Calculated properties

LiCo$_2$Sn (#225) by BLYP => atomic volume 14 Å^3/atom
Pb7S4Se3 (R-3m), -2% uniaxial strain along [11-20] by SevenNet-0 (machine-learned potential) => atomic volume 28 Å^3/atom
SnSi$_3$O$_8$ (#71), (010) plane strained biaxially by -1.5% by r2SCAN+D3(BJ)-ATM => atomic volume 9 Å^3/atom
beta-NaFeO2-type zinc germanium dinitride, (100) plane strained biaxially by -1.5% by DFT-PBE => atomic volume 12 Å^3/atom [observed: unstrained ZnGeN2 (Pna21): volume 11.40 Å³/atom (diffraction)]
SrAsNO$_2$ (#123) by DFT (LDA) => atomic volume 11 Å^3/atom
FePt$_2$Ni (#123) by DFT-PBE => atomic volume 14 Å^3/atom
Ga$_5$AlAsSb$_5$ (#8) by SevenNet-0 (machine-learned potential) => atomic volume 29 Å^3/atom
TiWO$_5$ (#31), uniaxial strain ε = +2% along [010] by DFT-PBE => atomic volume 14 Å^3/atom
trigonal tellurium by PET-OMat-S (machine-learned potential) (remark: doubtful: it relaxed to a cell whose proportions differ from the given one's by over 8%) => atomic volume 35 Å^3/atom [observed: volume 33.99 Å³/atom (diffraction)]
InGaAl2N4 (indium gallium aluminum nitride) (P-6m2, No. 187), at 8 GPa by PET-OMAD-S+D3(BJ) (machine-learned potential) => atomic volume 11 Å^3/atom
Pt$_2$CoNi$_2$Al$_5$ (#12), uniaxial strain ε = -1.6% along [010] by DFT-PBEsol => atomic volume 13 Å^3/atom
InAlSb$_2$ (#160) by DFT-PBE => atomic volume 33 Å^3/atom
RhCo$_3$Ni$_4$Al$_8$ (#123) by DFT (LDA) => atomic volume 11 Å^3/atom
Dion–Jacobson layered perovskite CsCa$_2$Nb$_3$O$_{10}$ (#123) by MACE-MPA-0 (machine-learned potential) => atomic volume 15 Å^3/atom
MgSiAs$_2$O$_8$ (#38) by DFT-r2SCAN => atomic volume 11 Å^3/atom
Ga$_3$AsSb$_2$ (#119), (001) plane strained biaxially by +1.5% by DFT-PBEsol => atomic volume 27 Å^3/atom